Calculated properties

We ran r2SCAN on tetragonal ScYN2 [P4/mmm, #123] and found that its mean atomic volume is 13.2 Å³/atom. When hexagonal MgCuO2 [P-6m2, #187] (-1% biaxial strain parallel to (0001)) is calculated with r2SCAN, the mean atomic volume is 10.7 Å³/atom. When trigonal ordered Sn0.25Ge0.75 [P-3m1, #164] is calculated with PET-OMAD-S (machine-learned potential), the mean atomic volume is 25.6 Å³/atom. When corundum (alumina) is calculated with RPBE, the mean atomic volume is 8.9 Å³/atom. In experiments on it, the volume is 8.47 Å³/atom (300 K, diffraction). When orthorhombic ordered Ba0.5Ca0.5TiO3 [Pmm2, #25] ([010] axis strained uniaxially by +3%) is calculated with rigid-ion Morse (force field) (remark: doubtful), the mean atomic volume is 12.2 Å³/atom. We ran PBEsol on rocksalt titanium nitride ([001] axis strained uniaxially by -3%) and found that its mean atomic volume is 9.1 Å³/atom. Measurements on unstrained TiN (Fm-3m) find a volume of 9.51 Å³/atom (diffraction). When monoclinic Li4VCO6 [C2, #5] is calculated with r²SCAN+rVV10, the mean atomic volume is 9.5 Å³/atom. When cubic SrTiO3 [Pm-3m] is calculated with PBEsol, the mean atomic volume is 11.8 Å³/atom. As measured, it has a volume of 11.85 Å³/atom (diffraction). When monoclinic Al3P2As [Cc, #9] is calculated with PBEsol, the mean atomic volume is 21.2 Å³/atom. We ran CHGNet 0.3.0 (machine-learned potential) on 4H-silicon carbide [P6_3mc, #186] (-1.5% biaxial strain parallel to (0001)) and found that its mean atomic volume is 10.3 Å³/atom. In experiments on unstrained SiC (24-layer polytype, R3m), the volume is 10.37 Å³/atom (diffraction). When orthorhombic PtV2Nb2O9 [Cmc2_1, #36] is calculated with PBE+U, the mean atomic volume is 11.6 Å³/atom. We ran LDA on hexagonal NiMoP2 [P6_3/mmc, #194] and found that its mean atomic volume is 12.9 Å³/atom. When trigonal ordered In0.5Al0.5P0.5Sb0.5 [P3m1, #156] is calculated with rev-vdW-DF2, the mean atomic volume is 27.9 Å³/atom. When tetragonal ordered Sn0.2Si0.3Ge0.5 [I-4m2, #119] (+2.4% biaxial strain parallel to (001)) is calculated with MACE-MPA-0 (machine-learned potential), the mean atomic volume is 24.8 Å³/atom. We ran PBEsol on orthorhombic ordered SrHf0.5Ti0.5O3 [Amm2, #38] ([100] axis strained uniaxially by +1.2%) and found that its mean atomic volume is 13.0 Å³/atom. When rhombohedral Y2ZnO4 [R3m, #160] (-4.5% biaxial strain parallel to (11-20)) is calculated with PBE, the mean atomic volume is 14.2 Å³/atom. We ran r2SCAN on monoclinic ordered Zr0.25Hf0.75Si [Pm, #6] (under an applied pressure of 2 GPa) and found that its mean atomic volume is 16.9 Å³/atom. We ran SevenNet-l3i5+D3(BJ) (machine-learned potential) on tetragonal Sr2TiN2Br2 [I4/mmm, #139] (under an applied pressure of 10 GPa) and found that its mean atomic volume is 17.3 Å³/atom. We ran PET-OMAD-S (machine-learned potential) on tetragonal ordered NaCuSe0.5Te0.5 [P4mm, #99] and found that its mean atomic volume is 20.3 Å³/atom. When monoclinic HfTaSe4 [C2/m, #12] is calculated with PBE+D3(BJ), the mean atomic volume is 22.4 Å³/atom. We ran PBE on HfTi3O8 [P2] (+2.25% biaxial strain in the (001) plane) and found that its mean atomic volume is 11.3 Å³/atom. When orthorhombic Lu4CoNi2Ge12 [Pmm2, #25] is calculated with PBE, the mean atomic volume is 18.2 Å³/atom. We ran LDA on Zr2S2SeTe [P3m1] and found that its mean atomic volume is 23.3 Å³/atom. We ran PBEsol+D3(BJ) on WZ gallium arsenide and found that its mean atomic volume is 22.6 Å³/atom. In the lab, GaAs (F-43m) shows a volume of 22.59 Å³/atom (diffraction).